Simulation summary

In experiments on Sc2Se3 (Fddd), the band gap is 2.13 eV. According to HSE, Sc2Se3 (#70) has a calculated bandgap energy of 1.5 eV.
According to r²SCAN, YRuIn5 (#123) has an average energy of a set of vacancies of 1.17 eV.
At the r²SCAN level, ZnAl2SiN4 (I-42m) shows a modulus of elasticity in shear of 130 GPa and a Young modulus of 325 GPa.
In experiments on Sr2Pd3P3 (Pmmm), the volume is 18.92 Å³/atom (diffraction). According to r²SCAN, Sr2Pd3P3 (Immm) has a volume of 19 Å³ per atom.
At the r²SCAN level, the Mn4Co3 (4-3-11) surface (#148) shows a γ_surf of 2.6 J/m^2.
According to r²SCAN+rVV10, the Sb2N5F11 (021) surface (#15) has a γ_surf of 0.2 J/m^2.
According to HSE, orthorhombic CaHfO3 (Pnma) has a calculated direct band gap of 6.15 eV, a calculated Eg^SOC of 6.09 eV, a mass density of 6.96 g/cm^3 and a decomposition energy ΔEd (compound minus competing phases) of -34 meV/atom.
According to r²SCAN+rVV10, the CuIn3Al8Sb12 (101) surface (#1) has a γ_surf of 0.7 J/m^2.
According to r²SCAN, the (201) surface of NbRuB (Pmma) has a vacuum work function of 4.5 eV.
At the r²SCAN+rVV10 level, the Si2BP (100) surface (#122) (against: Si) shows a semilocal IP of 4.89 eV and an EA (semi-local DFT) of 4.38 eV.
At the r²SCAN+rVV10 level, Cs6BaBr8 (#148) shows a volume of 45 Å³ per atom.
At the r²SCAN+rVV10 level, Lu3Pd4Si4 (Immm) (no spin) shows a mass density of 9.51 g/cm^3, an E_coh of 5.59 eV atom⁻¹ and a D(EF) of 0.525 per eV per atom.
At the r²SCAN level, the ordered Mg1.5Zn1.5Ga4 (123) surface (#71) shows a vacuum work function of 4.2 eV.
At the r²SCANh level, HfZr5N5 (#12) shows a calculated bandgap energy of 0.0 eV.
At the the study of adsorption in HSE06+D4 (starting from r²SCAN's structures) level, the LiAg3Au3 (010) surface (#65) (remark: on one of two sides that nearly tie) shows a COOH adsorption energy (HSE06+D4) of -0.12 eV and an E_ads(COOH) − E_ads(HCOO) (HSE06+D4) of 0.987 eV.
According to LDA against the same mixture relaxed again, Ni8Si (#139) (compare: mixture) has a LDA energy relative to the mixture of competing phases of 15 meV/atom.
At the r²SCAN level, CaCu3Mn2Ru2O12 (#12) shows a ΔEf of -1.5 eV atom⁻¹.
According to r²SCAN, LiRh2Si2 (P4/mbm) has a ΔEf of -0.8 eV atom⁻¹.
At the r²SCAN level, Zn2Ga2O5 (R3m) shows a mass density of 5.94 g/cm^3, a decomposition energy ΔEd (compound minus competing phases) of 89 meV/atom and an E_coh of 4.38 eV atom⁻¹.
At the GGA-PBEsol level, Zr3P (#86) shows an incompressibility of 134 GPa.
According to r²SCAN, UAlGe2 (#123) has a ΔEf of -0.4 eV atom⁻¹.
According to r²SCAN, Sc3AsTe2 (#12) has a volume of 24 Å³ per atom.
At the r²SCAN+rVV10 level, the Ba8Ag7InTe8F8 (102) surface (#119) shows a γ_surf of 0.5 J/m^2.
As measured, Ba2In2O5 (Ima2) has an optical gap of 2.94 eV (at an unstated temperature, by diffuse reflectance spectroscopy, on a polycrystal). At the HSE level, brownmillerite Ba2In2O5 shows a calculated bandgap energy of 2.3 eV.